Calculated properties

Crystal & Symmetry & System & expt. & Method & Volume per atom [Å^3/atom] \\
\hline
SiGe$_5$ & No. 186 & - & - & PET-OMAD-S (machine-learned potential) & 22.2 \\
Ba4CuAu & P2/m & - & - & r²SCAN+rVV10 & 40.0 \\
L12-ordered CoPt$_3$ & - & - & volume 14.06 Å³/atom (diffraction) & MEAM (force field) & 14.3 \\
In$_4$GaAlAs$_6$ & No. 156 & - & - & PET-OMAD-S+D3(BJ) (machine-learned potential) & 25.6 \\
OsGe & No. 198 & - & - & optB88-vdW & 15.5 \\
MgPb$_3$Se$_3$Te & No. 160 & - & - & HSE06 & 32.1 \\
ZrTiTa$_2$Si$_2$ & No. 99 & - & - & HSE06 & 17.3 \\
Nb$_2$Ni$_3$Co & No. 166 & at 7.5 GPa & - & HSE06 & 12.2 \\